Computed values

formula	space group	theory	V/N [Å^3/atom]	observed
calcium metatantalate (CaTa2O6)	Pmn21	r2SCANh	13	CaTa2O6 (Pnma): volume 12.41 Å³/atom (diffraction)